Within PET-MAD-S 1.6+D3(BJ) (machine-learned potential), In1 S1 Se2 Y1 (Cm) is found to have a formation energy per atom of -1.49 eV per atom.
An arsenic-on-tin substitution (AsSn) in Bi2 Pd6 Sn1 (Cm) (substituted fraction x = 1/4) was studied in DFT (PBEsol) (remark: doubtful), where its substitutional energy equals 1.22 eV.
K3AgF4 (P63/mmc) was studied in DFT (PBEsol), where its formation energy per atom equals -2.21 eV per atom.
The (11-20) surface plane of Ca1 O6 Pd1 Se1 (P312) (slab thickness = 10.0 Å) was studied in HSE06 hybrid DFT, where its calculated band-gap energy equals 2.02 eV.
Within GW (G₀W₀@PBE), a neutral oxygen-site vacancy (VO) (next to 1 Al, 1 Cu and 2 Ga) in Al1 Cu2 Ga1 O4 (Pmma) (32-atom supercell) is found to have a calculated largest gap near E_F of 2.695 eV and a calculated electronic gap between occupied and empty levels of 2.695 eV. Experiment gives undoped CuAl0.5Ga0.5O2 (alloy, R-3m) a band gap of 2.84 eV (optical absorption).
Within HSE03, the (110) surface plane of Ca1 Rh2 Y1 (P4/mmm) (slab thickness = 7.1 Å) is found to have a DOS within ~0.2 eV of E_F of 0.544 states/eV per atom.
Within DFT (PBEsol), Nb3 Ta2 Zr1 (P4/mmm) is found to have an elastic tensor component C33 of 221.2 GPa, an elastic tensor component C44 of 33.98 GPa, a Voigt-Reuss-Hill Poisson ratio ν_VRH of 0.389, a longitudinal acoustic velocity (polycrystalline average) of 4.396 km/s, an isotropic aggregate V_S of 1.873 km/s and a Debye temperature derived from elastic moduli of 239.3 K.
Within DFT (PBEsol), Pt3 S4 (Pm-3n) is found to have an average volume per atom of 19.3 Å3/atom.